Computed values

Crystal & Symmetry & System & Method & Remark & Theoretical band gap [eV] & experimental value \\
\hline
defect stannite Ga$_{2}$ZnSe$_{4}$ & I$\bar{4}$2m, No. 121 & - & DFT (LDA) & - & 1.0 & band gap = 2.32 eV (defective stannite, single crystal, 298 K, optical absorption) \\
LuAsO4 & I41/a & - & MS2 & - & 4.4 & - \\
ordered Mg$_{0.5}$Hg$_{0.5}$O & R$\bar{3}$m, No. 166 & - & DD-RSH-CAM & - & 4.1 & - \\
BeHg$_{2}$CdS$_{4}$ & Cm, No. 8 & - & optB88-vdW & - & 0.6 & - \\
Ga$_{3}$Cs$_{3}$Sb$_{2}$AsH$_{3}$ & R3, No. 146 & - & DFT-HSE06 & - & 1.4 & - \\
Be$_{7}$CdS$_{5}$Se$_{3}$ & P3m1, No. 156 & - & r2SCAN+D3(BJ)-ATM & - & 2.3 & - \\
ScRbTe$_{2}$ & R$\bar{3}$m, No. 166 & - & DD-r2SCANH & - & 2.0 & - \\
Zn$_{3}$MgHg$_{2}$S$_{6}$ & Cm, No. 8 & - & DFT-PBEsol & - & 0.8 & - \\
In4AsPBi2 & I-4 & - & LDA (VWN) & - & 0.0 & - \\
AlPd$_{3}$ & Pm$\bar{3}$m, No. 221 & in the unit cell of Pd$_{3}$In & SCAN & - & 0.0 & - \\
AgLaOS & Cmme, No. 67 & - & HISS+SOC & - & 2.9 & - \\
NiSrP & P$\bar{6}$m2, No. 187 & in the unit cell of SrPtP & DFT-HSE06 & - & 0.0 & - \\
CrBaF$_{6}$ & R$\bar{3}$m, No. 166 & biaxial ε$_{∥}$ = -0.5%, (0001) plane & r2SCAN+rVV10 & doubtful: the run may have ended in a false, metastable or unconverged electronic or spin state & 0.0 & - \\
Al$_{3}$La & Pmmn, No. 59 & - & HSE12s & - & 0.0 & - \\
MoTa$_{2}$Zr & P4/mmm, No. 123 & - & DFT-HSE06 & - & 0.0 & - \\
BiInK$_{2}$IBr$_{5}$ & P1, No. 1 & - & DFT-PBEsol & - & 1.3 & - \\
BiK$_{2}$LiBr$_{6}$ & R$\bar{3}$, No. 148 & in the unit cell of LiK$_{2}$BiCl$_{6}$ & HISS & - & 4.4 & - \\
Pd$_{4}$YMg & F$\bar{4}$3m, No. 216 & - & HSEsol & - & 0.0 & - \\
SnGaSe & C2/m, No. 12 & - & HISS & - & 0.0 & - \\
Ge$_{6}$SiC & R3m, No. 160 & under uniaxial strain of -0.5% in the [0001] direction & optB86b-vdW & - & 0.0 & - \\
Cu$_{3}$Si$_{2}$ & R$\bar{3}$m, No. 166 & strained +1.12% in shear between [0001] and [1$\bar{1}$00] & DFT-PBEsol & - & 0.0 & - \\
ordered In$_{2}$S$_{0.5}$Se$_{0.5}$Te$_{2}$ & Pm, no. 6 & on the lattice of Sb4SSeTe4 & HISS & - & 0.4 & - \\
Al$_{2}$Ga$_{3}$As$_{4}$Sb & R3m, No. 160 & - & HSE03 & - & 0.5 & - \\
YCsTe$_{2}$ & R3m, No. 160 & - & B1WC & - & 2.2 & - \\
Zn$_{4}$Ca$_{2}$S$_{5}$Se & P3m1, No. 156 & - & GW (G0W0@r2SCAN) & - & 2.8 & - \\
ScGaAl2N4 & Cmmm & +2.4% uniaxial strain along [100] & DFT-HSE06 & - & 3.3 & - \\
VMg$_{3}$O$_{4}$ & P2/c, No. 13 & - & GW (G0W0@r2SCAN) & - & 3.3 & - \\
SnScMg$_{2}$ & P4/mmm, No. 123 & biaxial ε$_{∥}$ = -1.2%, (001) plane & DFT-HSE06 & - & 0.0 & - \\
CdScLaZn & I$\bar{4}$m2, No. 119 & in the unit cell of MgLaScCd & DFT-r2SCAN & - & 0.0 & - \\
AlGaS$_{2}$Se & Cm, No. 8 & uniaxial [010] strain of +2.4%, laterally clamped & mTASK & - & 3.3 & - \\
Ti2RuCu & Fm-3m & - & DFT-HSE06 & - & 0.0 & - \\
AgCu & P4/nmm, No. 129 & - & HSEsol & - & 0.0 & - \\